First-principles data

When Na2HgTe (Fm-3m) is calculated with r2SCAN+rVV10, the formation energy is -0.8 eV per atom.
We ran r2SCAN+U on Ba5VMo4O20 (P-1, #2) (element: O) and found that its energy of a vacancy of O in a face is -1.50 eV.
We ran r2SCAN meta-GGA on alpha-zinc pyrovanadate (C2/c, #15) and found that its bulk modulus is 62 GPa. In experiments on it, the bulk modulus is 58 GPa (powder, synchrotron XRD under pressure).
We ran HSE06+D3 on Rb2LiAlAs2 (Pmma, #51) and found that its theoretical least direct gap is 0.75 eV, its theoretical band gap with spin-orbit coupling is 0.54 eV, its density is 3.57 g/cm³ and its energy above competing phases is 188 meV/atom.
We ran vdW-DF-cx on Lu2Sc2O4(OH)2Se (R-3m, #166) and found that its theoretical band gap is 1.4 eV.
We ran r2SCAN meta-GGA on MgPt9Au4 (Cmmm, #65) (ISPIN = 1) and found that its density is 19.20 g/cm³, its cohesive energy is 4.92 eV/atom and its states at Fermi level is 0.63 per eV per atom.
When chromium germanium carbide (R-3m, #166) is calculated with r2SCAN meta-GGA, the shear modulus is 82 GPa and the Young's modulus is 205 GPa. In experiments on Cr2GeC (P63/mmc), the shear modulus is 80 GPa (ultrasound) and the Young's modulus is 245 GPa.
When a Na5Ir4O12(001) slab (P-1, #2) (slab: large) is calculated with RPBE (remark: relaxed again to a volume 9% larger than its try's), the adsorption energy of O by RPBE is 3.17 eV, the adsorption energy of OOH by RPBE is 4.49 eV and the adsorption energy of O less that of OOH by RPBE is -1.33 eV.
We ran r2SCAN meta-GGA on an Ag2GeS3(100) slab (Cmc2_1, #36) and found that its surface energy is 0.2 J/m².
When CaBiZnVO6 (P2_1/m, #11) is calculated with r2SCAN meta-GGA, the density is 5.25 g/cm³, the energy above competing phases is 41 meV/atom and the cohesive energy is 5.06 eV/atom.
When Zr6IrTe2 (P-62m, #189) is calculated with r2SCAN meta-GGA, the volume is 22 Å³ per atom.
When NiCoTe2 (P-3m1, #164) is calculated with r2SCAN meta-GGA, the net magnetic moment is 0.0 μB per atom.
We ran HSE06 hybrid DFT on Li4AgAlAs2Se (Cccm, #66) and found that its volume is 18 Å³ per atom.
When ordered PtIn0.5Ga0.5 (P-6m2, #187) is calculated with r2SCAN meta-GGA, the bulk modulus is 141 GPa.
When a 2H-niobium disulfide(0001) slab is calculated with RPBE, the adsorption energy of O by RPBE is 2.10 eV.
We ran r2SCAN+rVV10 on Hf21Te8Se6 (Imm2, #44) and found that its bulk modulus is 62 GPa.
When the (110) surface of Os2TaAl (Fm-3m) is calculated with r2SCAN+rVV10, the surface energy is 3.5 J/m².
We ran r2SCAN meta-GGA on Ta2W6CoAl (P2/m) and found that its density is 16.41 g/cm³, its energy above competing phases is 174 meV/atom, its cohesive energy is 7.22 eV/atom and its states at Fermi level is 0.60 per eV per atom.
When CsAg2PaTe4 (C2/m) is calculated with r2SCAN meta-GGA, the net magnetic moment is 0.0 μB per atom.
We ran r2SCAN meta-GGA on EuMg7Ga8Al8O32 (C2, #5) (remark: the magnetic order is undecided) and found that its net magnetic moment is 0.1 μB per atom.
We ran r2SCAN meta-GGA on Sc16Ge11I (P-4, #81) and found that its shear modulus is 46 GPa and its Young's modulus is 117 GPa.
We ran r2SCAN meta-GGA on a ScTaFe4(21-30) slab (P-6m2, #187) and found that its surface energy is 2.6 J/m².
We ran HSE06 hybrid DFT on Zn3Ni2F14 (R-3) and found that its theoretical band gap is 2.5 eV.
We ran band alignment in G0W0 (on r2SCAN's bands) on a Ca3As2S6(1-10) slab (P-1, #2) (against: CdTe) and found that its ionisation energy by G0W0 is 5.36 eV, its electron affinity by G0W0 is 2.16 eV, its barrier for electrons from CdTe by G0W0 is 2.33 eV, its barrier for holes from CdTe by G0W0 is -0.93 eV and its limiting barrier from CdTe by G0W0 is -0.93 eV.
We ran r2SCAN meta-GGA on H at an interstitial site in SrNdScGeO6 (Pc, #7) (remark: 4f moments left out) and found that its binding energy of one added H atom is -2.90 eV, its volume that one added H atom takes up is 3.9 Å³ and its change of the cell's net moment with one H atom added is 1 μB.
We ran r2SCAN+rVV10 on PaZr4Ti2MoSe16 (C2/m, #12) and found that its density is 5.67 g/cm³, its energy above competing phases is 45 meV/atom and its cohesive energy is 5.09 eV/atom.
We ran r2SCAN meta-GGA on Na2Hf5N6 (R-3m, #166) and found that its bulk modulus is 116 GPa.
We ran r2SCAN meta-GGA on Ti4TaN6 (C2/m, #12) and found that its formation energy is -1.7 eV per atom.
When KBa2HfTaO7 (P4/mmm, #123) is calculated with r2SCAN meta-GGA, the shear modulus is 65 GPa and the Young's modulus is 166 GPa.
We ran r2SCAN meta-GGA on Y3Au3Sb4 (I-43d, #220) and found that its bulk modulus is 86 GPa.
When Fe10Pt17Al3 (P2/m, #10) is calculated with r2SCAN meta-GGA, the volume is 14 Å³ per atom.
We ran HSE06 hybrid DFT on Mg2Al2O5 (Pmma) and found that its theoretical least direct gap is 5.99 eV, its density is 3.61 g/cm³ and its energy above competing phases is 39 meV/atom.